DFT-r2SCAN gives TiFeCoIn [F-43m] an elastic constant C44 of 110.2 GPa, a Poisson's ratio (Hill average) of 0.263, a longitudinal speed of sound in a polycrystal of 6.205 km/s, a transverse speed of sound in a polycrystal of 3.518 km/s and an elastic Debye temperature of 488.3 K.

DFT-r2SCAN gives BaSrAl4O8 [P1] (remark: doubtful) a hole mass (harmonic mean over directions) of 7.020 m_e.

PET-MAD-S 1.6 (machine-learned potential) predicts that In2SrBa2As2P2 [Cm] has a shear modulus (Hill average) of 22.57 GPa, a Young's modulus (Hill average) of 57.08 GPa, a highest zone-centre vibration of the computed cell of 298.6 cm⁻¹, an energy of mixing from Ba2SrIn2As4 and Ba2SrIn2P4 in the C2/m structure of 2.344 meV/atom, a Poisson's ratio (Hill average) of 0.265 and a longitudinal speed of sound in a polycrystal of 3.732 km/s.

DFT-PBEsol predicts that SrPbTi2O6 [Pmm2] (remark: doubtful) has a mean electron mass of 0.67 m_e.

rVV10 gives WTaSe3S [Pm] a volume of 21.3 Å³/atom.

PET-OMat-S (machine-learned potential) predicts that Ba2SrPbSe4 [P2/m] has a volume of 34.0 Å³/atom.

DFT-PBEsol predicts that PbSn3Co2 [Fmm2] (at 4 GPa) has a volume of 17.7 Å³/atom.

optB86b-vdW predicts that Zn2CdSrSi2 [P-3m1] has an energy of formation of -0.13 eV/atom.

DFT-HSE06 predicts that CaF2-type CoSi2 has a density of states within about 0.2 eV of the Fermi level of 0.260 states/eV per atom and a mean Fermi velocity of 9.802 10⁵ m/s.

AM05 gives CuAuV2 [P4mm] a density of states within about 0.2 eV of the Fermi level of 1.220 states/eV per atom and a mean Fermi velocity of 2.312 10⁵ m/s.

optB88-vdW predicts that AlGa5In2P8 [P3m1] has a hole mass (harmonic mean over directions) of 0.317 m_e.

DFT-PBEsol predicts that ScYN2 [Pmmn] (remark: without LO-TO splitting) has a top optical phonon of 575 cm-1.

MACE-MPA-0 (machine-learned potential) gives Sn2HgMgAs2P2 [C2] a volume of 27.1 Å³/atom.

DFT-PBEsol gives MnCd2S3 [P6_3mc] (+3% biaxial strain in the (11-20) plane, other dimensions held) (remark: not the ground state; without LO-TO splitting) a top optical phonon of 298 cm-1.

SevenNet-l3i5 (machine-learned potential) predicts that La2Ag2ON3 [Pm] has an energy of formation of -0.55 eV/atom.

Stillinger-Weber (force field) gives ZnHg4S5 [I-4m2] (-0.5% uniaxial strain along [100]) (remark: without LO-TO splitting) a top optical phonon of 431 cm-1.

r2SCAN-L gives BePbSb2 [I-42d] (+1% biaxial strain in the (100) plane) a density of states within about 0.2 eV of the Fermi level of 0.119 states/eV per atom, an energy relative to the unstrained cell of 1.224 meV/atom and a mean in-plane stress, positive in tension of 0.643 GPa.

DFT (LDA) gives Cd3BeSe2Te2 [Cmm2] a theoretical band gap of 0.85 eV.

DFT-HSE06 predicts that Ag7Pd [Fm-3m] has a bulk modulus of 96 GPa.

PET-OMAD-S (machine-learned potential) predicts that B2 InPd has a bulk modulus of 126 GPa.

GLLB-SC gives Ba2OTe [P4/nmm] (+3% shear strain between [001] and [100]) a theoretical band gap of 3.81 eV. Experimentally, Ba2OTe (P4/nmm) has an optical gap of 2.93 eV (for light polarised perpendicular to c, at an unstated temperature, by optical absorption, on a thin flake of a single crystal).

DFT-r2SCAN predicts that Cd3MgTe4 [P-43m] has a volume of 34.9 Å³/atom.

DFT (LDA) predicts that Cu3Au-type Pt3Mn (remark: without LO-TO splitting) has a top optical phonon of 211 cm-1.

DFT-r2SCAN predicts that NbScP2 [R-3m] (on the lattice of ScZrP2) has a mean distance to the nearest neighbour of 2.631 Å and a mean distance from the Nb site to its 6 nearest neighbours of 2.613 Å.

PET-MAD-S 1.6 (machine-learned potential) gives Ra2AsI [R-3m] a bulk modulus of 20 GPa.

OFR2 gives GaTi6Si [P-6m2] a density of states within about 0.2 eV of the Fermi level of 0.682 states/eV per atom.

DFT-PBEsol predicts that hafnon (HfSiO4) (at 5 GPa) has a volume of 10.5 Å³/atom. When HfSiO4 (I41/amd) at ambient pressure is measured, the volume is 10.73 Å³/atom (diffraction).

MACE-MPA-0 (machine-learned potential) predicts that Cu4FeS4 [I-42m] has a lowest optical phonon at the zone centre (negative if imaginary) of 83.53 cm⁻¹.

vdW-DF2 predicts that V2Sr2O7 [C2/m] has an energy of formation of -3.18 eV/atom.

DFT (LDA) predicts that ZnHg3SeTe3 [Pm] has an energy of formation of -0.16 eV/atom.

DFT-PBEsol predicts that LuGeBi [Cmcm] (on the lattice of YGeBi) has a density of states within about 0.2 eV of the Fermi level of 0.376 states/eV per atom.

TM gives AgCd [P4/mmm] a density of states within about 0.2 eV of the Fermi level of 0.259 states/eV per atom and a mean Fermi velocity of 14.82 10⁵ m/s.